At the SG4 level, ZrBi [#129] shows a density of electronic states g(E) within roughly 0.2 eV on either side of the Fermi level of 0.585 states/eV per atom, an average Fermi velocity of 5.254 10⁵ m/s, a G_Hill of 46.87 GPa, a Hill-averaged Young's modulus of 118.9 GPa, an elastic stiffness constant C11 of 132.4 GPa and an elastic stiffness constant C12 of 78.40 GPa.
At the hybrid DFT (HSE06) level, PdNiF6 [R-3] shows a calculated band gap Eg of 3.09 eV.
According to DFT (r2SCAN), the point defect Sc_Nb[0] in ScNbSi [#139] (30 atoms/cell) has a mean radial shift ⟨Δr⟩ of the defect's first neighbours (negative if inward) of 0.055 Å and a maximum host-atom displacement Δr_max of 0.100 Å.
According to TASK, a SrGaAlSe4(100) slab [#125] (slab thickness = 7.7 Å) has a VBM depth below vacuum of 6.56 eV.
At the DFT (PBEsol) level, an AlSnS2(11-20) slab [#166] (slab thickness = 8.6 Å) shows a γ_surf of 0.53 J/m2.
At the DFT (r2SCAN) level, the point defect Al_C (next to 2 Ge and 2 Sn) in SnGe5C2 [#8] (1 of 8 replaced) shows a density of electronic states g(E) within roughly 0.4 eV on either side of the Fermi level of 0.140 states/eV per atom.
According to r2SCAN+SOC, K substituting for La (next to 1 Bi, 3 Sb and 2 Te) in La6BiSb3Te2 [P-1] (1 in 18) has a density of electronic states g(E) within roughly 0.4 eV on either side of the Fermi level of 0.335 states/eV per atom.
According to DFT (r2SCAN), the point defect Pb_Sb in Ti2Ni9Sb [#123] (1 of 4 replaced) has a density of electronic states g(E) within roughly 0.4 eV on either side of the Fermi level of 0.454 states/eV per atom.
At the optB88-vdW level, the point defect C_i[0] in Zr2Ta2MoC5 [#12] (30 atoms/cell) shows a density of electronic states g(E) within roughly 0.4 eV on either side of the Fermi level of 0.325 states/eV per atom.
According to hybrid DFT (HSE06), As substituting for Ga in wurtzite GaP [P63mc] (1 in 24) has a calculated largest energy gap near the Fermi level of 1.224 eV and a calculated gap between the highest occupied and lowest unoccupied levels of 1.224 eV. Experiment gives GaP (P63mc) a band gap of 2.19 eV (nanostructure, film, 10 K, photoluminescence excitation).
According to SOGGA, TaV5Ni2 [#115] has a density of electronic states g(E) within roughly 0.4 eV on either side of the Fermi level of 1.296 states/eV per atom and an excess enthalpy over a mechanical mixture of Pm-3n Ta3Ni and Pm-3n V3Ni of 26.27 meV per atom.
At the PBEsol+D3 level, a free-standing 2D crystal of AsSeCl [#12] (layer number N = 1) shows a VBM depth below vacuum of 5.86 eV.
According to DFT (r2SCAN), a Ta2N(10-11) slab [#162] (slab thickness = 13.4 Å) has an electron work function of 3.63 eV.
According to BLYP, a Ti4In2C(001) slab [#141] (slab thickness = 12.7 Å) (remark: doubtful: it includes the strain energy of another functional's geometry) has a γ_surf of 0.67 J/m2.
At the DFT (r2SCAN) level, CaAg4Al8Si [P4mm] shows a cell length a of 4.253 Å and a cell length c of 14.56 Å.
According to PET-OMat-S (machine-learned potential), the point defect Cr_Ti in osbornite (TiN) (1 of 16 replaced) has a ΔE_sub of 2.83 eV.
At the r2SCAN+rVV10 level, the point defect Cl_S (next to 3 Hf) in HfSn2S2Se4 [#156] (1 of 8 replaced) (remark: doubtful: it includes the strain energy of another functional's geometry) shows a ΔE_sub of 0.10 eV.
According to TASK, a free-standing 2D crystal of PtS2Cl2 [#12] (layer number N = 1) has an EA of 6.24 eV.
At the DFT (r2SCAN) level, RbLi2AsCl6 [#148] shows a calculated band gap Eg of 3.89 eV.
According to HSE06+D3, a free-standing 2D crystal of Hf2Se3Te [#6] (layer number N = 1) has an EA of 4.78 eV.
At the AM05 level, the point defect Ca_Ba (next to 6 Au and 12 Pt) in Ba2Pt5Au5 [#47] (1 of 4 replaced) (remark: doubtful: it includes the strain energy of another functional's geometry) shows a ΔE_sub of 0.20 eV.
According to MACE-MPA-0 (machine-learned potential), the point defect Co_Pt (site 3 of 4) in Pt9AlSn2 [#123] (1 of 36 replaced) has a ΔE_sub of 0.72 eV.
At the DFT (r2SCAN) level, W3Mo3RhPt [#115] shows a cell length a of 3.947 Å and a cell length c of 7.919 Å.
According to DFT (PBEsol), GeC [#136] has an orientationally averaged effective hole mass (harmonic average) of 0.583 m_e, a G_Hill of 122.5 GPa, a Hill-averaged Young's modulus of 297.0 GPa, an elastic stiffness constant C11 of 309.4 GPa, an elastic stiffness constant C12 of 104.2 GPa and an elastic stiffness constant C13 of 75.22 GPa.